PbFCl-type LaOCl, -1.5% biaxial strain in the (001) plane
functional: PBE
static dielectric constant: 16
observed: LaOCl (P4/nmm): static permittivity 10.8 (nanostructure, along c)

Ba$_2$TiSnO$_6$ (space group Pmm2), +1.6% uniaxial strain along [001]
functional: PBE
remark: doubtful
hole mass (harmonic mean over directions): 1.190 m_e

WReSSe$_3$ (space group P3m1)
functional: r²SCAN
magnetic moment: 0.2 μB per atom

Fe$_3$Pt$_2$Pd$_3$ (space group P$\bar{4}$m2)
functional: EAM (force field)
shear modulus (Hill average): 59.02 GPa
Young's modulus (Hill average): 162.2 GPa
elastic constant C11: 262.6 GPa
elastic constant C12: 197.1 GPa
elastic constant C13: 193.1 GPa
elastic constant C33: 243.3 GPa

AlB$_3$N$_2$P$_2$ (space group P3m1)
functional: PBE+D3(BJ)
volume: 10 Å³ per atom

GeSSe (space group P3m1)
functional: optB88-vdW
bulk modulus: 38 GPa

AgCu$_2$Al (space group R3m)
functional: PET-OMAD-S (machine-learned potential)
formation energy: -0.1 eV per atom

Ti$_2$SiGe (space group P2/m), +3% biaxial strain in the (001) plane
functional: PBEsol
lattice constant a: 2.909 Å
lattice constant b: 3.885 Å
lattice constant c: 5.554 Å
density: 5.296 g/cm³
mean distance to the nearest neighbour: 2.637 Å
shortest distance from Si to its first shell of neighbours: 2.620 Å